Calculated properties

TaRhNi4 (F-43m), -2% biaxial strain in the (111) plane | HSE06 | mean atomic volume: 11.6 Å^3/atom
chromium dioxide (R3m) | vdW-DF-cx | bulk modulus B_0: 107 GPa [experiment: CrO2 (P42/mnm): bulk modulus 235 GPa (powder, high-pressure X-ray diffraction)]